compound, symmetry, case, functional, remark, result, lab value
Gd4Zr3O12, P-1, -, r²SCAN+rVV10, -, cell volume per atom 13.6 Å^3/atom, -
monoclinic Ag₂CdGeS₄, Pc, -, HSE06, -, calculated minimum direct energy gap 2.05 eV; calculated density 4.70 g/cm^3; decomposition energy ΔEd (compound minus competing phases) -16 meV per atom, "Ag2CdGeS4 (orthorhombic): density = 4.827 g/cm³ (calculated from X-ray cell); Ag2CdGeS4 (orthorhombic, Pna2_1, Pna21): band gap = 2.32 eV"
CuCdAlTe3, C2221, -, r²SCAN+rVV10, -, calculated density 5.52 g/cm^3; decomposition energy ΔEd (compound minus competing phases) 13 meV per atom; cohesion energy 3.21 eV per atom, -
clinopyroxene MgGeO3, C2/c, -, r²SCAN+rVV10, -, net spin moment 0.00 μ_B/atom, -
monazite-type CaSO₄, -, -, r²SCAN, -, elastic shear modulus 38 GPa; E 97 GPa, "CaSO4 (anhydrite, Cmcm): shear modulus = 29.1 GPa, Young's modulus = 87 GPa"
orthorhombic Ni₇Ge, Cmmm, -, r²SCAN, -, cell volume per atom 10.8 Å^3/atom, -
tetragonal LaB₂C₂, P4/mbm, no spin, r²SCAN, -, cell volume per atom 11.6 Å^3/atom, LaB2C2 (P4/mbm): volume = 11.55 Å³/atom (diffraction)
YAlC, Cmcm, -, r²SCAN+D4, -, calculated bandgap energy 0.00 eV, -
MgHg4Se5, I-4, -, r²SCAN+rVV10, -, calculated density 7.15 g/cm^3; decomposition energy ΔEd (compound minus competing phases) 34 meV per atom; cohesion energy 2.29 eV per atom, -
hexagonal Sc₃PdAl₃Si₂ (213̄1), P6̄2m, -, r²SCAN+rVV10, -, surface energy per unit area 1.71 J/m^2, -
layered perovskite KLaTiO₄, -, -, HSE06, -, calculated minimum direct energy gap 4.25 eV; bandgap calculated with spin–orbit coupling (SOC) 4.12 eV, band gap = 4.09 eV (powder)
NiGeF6, R-3, neutral Ge vacancy, r²SCAN, -, net moment change per monovacancy (ΔM_vac) 0.00 μB, -
orthorhombic BaCu₂Zn₃ (310), Cmcm, -, r²SCAN+rVV10, -, surface energy per unit area 1.05 J/m^2, -
Ag2Al2Te3Se, C2, neutral Ag vacancy, r²SCAN+rVV10, -, net moment change per monovacancy (ΔM_vac) 0.00 μB, -
monoclinic K₄Na₂Si₆O₁₅ (101̄), C2/c, -, r²SCAN, -, IP 4.42 eV, -
orthorhombic TiNF, Pmmn, "temperature: 300, carriers: electrons, doping: 19", r²SCAN, -, "second-best-axis μn at 300 K computed with AMSET 100 cm² V⁻¹ s⁻¹; relative contribution of polar optical phonons to electron scattering in the pure crystal at 300 K 91 %; 1/τ_POP (electrons, pure crystal, 300 K) 25.8 per ps; AMSET-calculated mobility at 300 K for an electron concentration of 10¹⁹ cm⁻³ 63 cm² V⁻¹ s⁻¹; electrical conductivity at an electron concentration of 10¹⁹ cm⁻³ and 300 K (AMSET) 101 S/cm; peak n-type thermoelectric power factor S²σ at 300 K along the most favorable axis, from AMSET 25.0 μW/(cm K²)", -
MgSn(BO3)2, R-3, (10-14) surface, r²SCAN, about 0.5 eV less on a face of like energy, electron affinity (semilocal DFT) 3.45 eV; E_vac − E_VBM (semilocal DFT) 8.18 eV, -
tetragonal Hf₄GaP (102), P4/mcc, -, r²SCAN+rVV10, -, workfunction 3.67 eV, -
rhombohedral PbNi(BO₃)₂, R3̄, -, "HSE06 (on a learned potential's structures, which DFT didn't relax again where its forces were small, with any size correction from that potential's own relaxations, and in HSE06's lattice)", here with no correction for the supercell's size, V_O hopping barrier E_mig for the easiest percolating pathway at the HSE06 level 1.19 eV, -
rhombohedral Sr₂Hf₇O₁₆, R3̄, -, "an estimate of Ce³⁺'s light (r²SCAN+U ΔSCF and a learned potential's force constants, scaled to measurement)", -, estimated photon energy of 5d → 4f emission from trivalent cerium 3.10 eV, -
rhombohedral Bi₁₀Te₃, R3̄m, -, r²SCAN+rVV10, -, cell volume per atom 35.3 Å^3/atom, -
tetragonal ErPt₂Si₂ (100), P4/nmm, -, r²SCAN, -, surface energy per unit area 1.42 J/m^2, -
tetragonal Ca₄AuZn₃, P4/mmm, -, RPBE, relaxed again to a volume 8% larger than its try's, H adsorption energy (RPBE) -0.39 eV; DFT-RPBE NH₂ adsorption energy -0.84 eV; ΔE(*H) − ΔE(*NH₂) (GGA-RPBE) 0.45 eV, -
monoclinic Hf₆C₅S, C2/m, -, r²SCAN, -, net spin moment 0.00 μ_B/atom, -
NaAg3TiTe4, P-43m, -, r²SCAN+rVV10, -, cell volume per atom 31.0 Å^3/atom, -
Ru2FeSi, Fm-3m, -, r²SCAN, -, formation enthalpy -0.45 eV per atom, -
ScBr, R-3m, -, r²SCAN+rVV10, -, decomposition energy ΔEd (compound minus competing phases) 24 meV per atom; density of states at the Fermi energy 0.59 per eV per atom, -
hexagonal CoSn₈, P6̄2m, -, r²SCAN+rVV10, -, elongation of the crystal's equilibrium form 1.44; ECS flatness 1; relative area of the most exposed facet family in the Wulff construction 48 %; area-weighted mean surface energy from the Wulff construction 0.502 J/m^2; 5 nm particle formation energy 0.228 eV per atom; sphericity of the Wulff shape 0.93, -
triclinic SrLaTa₂O₃N₃, P1, -, r²SCAN+rVV10, -, formation enthalpy -2.49 eV per atom, -
cubic Nb₃Ni₃C (111), Fd3̄m, -, RPBE, -, H adsorption energy (RPBE) -0.744 eV, -
orthorhombic Sr₂PdZn, Amm2, -, r²SCAN+rVV10, -, formation enthalpy -0.44 eV per atom, -
tetragonal MgPd₁₄Sb (101), P4/mmm, -, RPBE, -, H adsorption energy (RPBE) -0.48 eV; O adsorption energy (RPBE) 1.06 eV; DFT-RPBE ΔΔE_ads(H − O) -1.54 eV, -